Calculated properties

formula & space group & case & method & remark & result & measured \\
\hline
W2SSe3 & P3m1 & - & PBE+D3(BJ) & - & V/N 19.2 Å³ per atom & - \\
Ru2GeSi & Pmn21 & on the lattice of Ni2GeSi & GGA-PBEsol & - & mean nearest-neighbor separation 2.356 Å; avg. NN distance at the Ru site (10 neighbors) 2.514 Å & - \\
Zn2BeS2Te & Imm2, #44 & - & GGA-PBEsol & doubtful: it includes the strain energy of another functional's geometry & ΔEf -0.64 eV per atom & - \\
wurtzite InP & P63mc & - & PET-OMat-S (machine-learned potential) & - & B0 58 GPa & InP (F-43m): bulk modulus 71 GPa (from measured elastic constants) \\
Cd2Au3 & C2/m, #12 & - & GGA-PBEsol & - & shortest bond length from Cd to its first coordination sphere 2.877 Å; largest Cd–ligand distance in the first coordination shell 3.026 Å & - \\
NbSiC2 & P63mc & - & revPBE & doubtful: it includes the strain energy of another functional's geometry & ΔEf 0.10 eV per atom & - \\
Co4GeSi3 & R3, #146 & [0001], [11-20] shear strain component = +2.4% & PET-OMat-S (machine-learned potential) & - & E_strain 1.945 meV per atom; shear stress component 2.327 GPa & - \\
iron palladium & R-3m, #166 & spins antiparallel between neighbouring (0001) planes & GGA-PBE & doubtful: it includes the strain energy of another functional's geometry & relative energy vs. the run started from ferromagnetic order 38.69 meV per Fe atom & - \\